{"compound": "monoclinic MnO", "space_group": "Cm", "system": "at 4 GPa", "method": "rigid-ion Morse (force field)", "remark": "doubtful: it relaxed to a cell whose proportions differ from the given one's by over 8%", "volume [Å³ per atom]": 13.4, "experimental value": "MnO (Fm-3m) at ambient pressure: volume = 10.97 Å³/atom (diffraction)"}
{"compound": "hexagonal CsMnBr3", "space_group": "P6_3/mmc", "method": "PBEsol+DMFT", "remark": "not the ground state", "largest lasting moment of a d shell in the paramagnet [μB]": 4.846, "largest instantaneous moment of a d shell [μB]": 4.861}